Simulation summary

Formula  Symmetry  System  Method  Remark  E_form [eV per atom]  observed
CuPt-ordered In2AsSb  -  -  GGA-PBEsol  -  -0.11  -
InAlPSb  P-4m2  -  GGA-PBEsol  -  -0.17  -
In2GaTe2S2  Pm  -  r²SCAN  doubtful: it includes the strain energy of another functional's geometry  -0.44  -
Cd2TeSe  P4mm  -  r2SCAN+rVV10  doubtful: it includes the strain energy of another functional's geometry  -0.48  -
Cs2LiAsBr6  P4/mmm  -  revPBE+D3(BJ)  -  -1.43  -
HfSi3C2Ge2  P3m1  -  SevenNet-0 (machine-learned potential)  doubtful: it includes the strain energy of another functional's geometry  0.10  -
SrPbLa4O8 (strontium lead lanthanum oxide)  Amm2  -  GGA-PBE  -  -2.88  -
YTaO4 (yttrium tantalum oxide)  P-4m2  -  GGA-PBE  -  -3.02  YTaO4 (M' monoclinic, P2/c): formation enthalpy -2067 kJ/mol (powder, 298 K, oxide melt solution calorimetry with literature oxide enthalpies)
ZnGeAs2  R3m  -  PBE+rVV10L  -  -0.07  ZnGeAs2 (I-42d): formation enthalpy -73.2 kJ/mol, or -0.19 eV/atom
Au2PbCO  Amm2  -  LAK  doubtful: it includes the strain energy of another functional's geometry  0.49  -
In4AlSb2As3  C2  -  LAK  doubtful: it includes the strain energy of another functional's geometry  -0.38  -
Au4N3Cl3  C2  -  PET-MAD-S 1.6 (machine-learned potential)  -  0.73  -
Sc4Os2InAl  Pmmm  -  GGA-PBEsol  doubtful: it includes the strain energy of another functional's geometry  -0.50  -
chalcopyrite AgInSe2  -  -  MACE-MPA-0 (machine-learned potential)  -  -0.44  formation enthalpy -241.8 kJ/mol, or -0.6265 eV/atom
SrAl2ZrO6  R32  -  PW91  doubtful: it includes the strain energy of another functional's geometry  -3.03  -
Sr4Bi2O (strontium bismuth oxide)  I4/mmm  -  GGA-PBEsol  doubtful: it includes the strain energy of another functional's geometry  -1.53  -
W2Mo2SeTe7  Pm  -  rev-vdW-DF2  -  -0.20  -
PtCoNi2  R3m  -  GGA-PBE  -  0.03  -
Ta2FeB2 (tantalum iron boride)  P4/mbm  -  GGA-PBE  -  -0.68  -
NaBiO3  R-3c  -  r²SCAN  -  -1.22  -
K-Co-Hg compound KCo2Hg9  P6/mmm  -  GGA-PBE  -  0.15  -
Bi2TiAlO6 (bismuth titanium aluminum oxide)  Amm2  -  GGA-PBEsol  -  -2.14  -
CuCoSeTe  -  sheet  PET-OMat-S (machine-learned potential)  -  -0.03  -
Cu2CdO4 (copper cadmium oxide)  I4_1/amd  -  SevenNet-0 (machine-learned potential)  -  -0.66  -
CoSi2 (cobalt silicide)  P6/mmm  -  GGA-PBE  -  0.32  CoSi2 (Fm-3m): formation enthalpy -102.9 kJ/mol
Li2TaBiN4 (lithium tantalum bismuth nitride)  C2/m  -  MACE-MPA-0 (machine-learned potential)  -  -0.27  -
In2GaAlO6  R3  -  GGA-PBEsol  -  -2.07  -
MoZr2N3 (molybdenum zirconium nitride)  P-3m1  -  GGA-PBEsol  -  -1.41  -
LuBiO3 (lutetium bismuth oxide)  I4/mcm  -  WC  doubtful: it includes the strain energy of another functional's geometry  -1.63  -
Ga4PAs3  R3m  -  r²SCAN  -  -0.47  -
K4PtNiH4 (potassium platinum nickel hydride)  P4/mmm  -  MACE-MPA-0 (machine-learned potential)  -  -0.18  -
MnGa2O4  Fd-3m  -  GGA-PBEsol  doubtful: it includes the strain energy of another functional's geometry  -1.81  -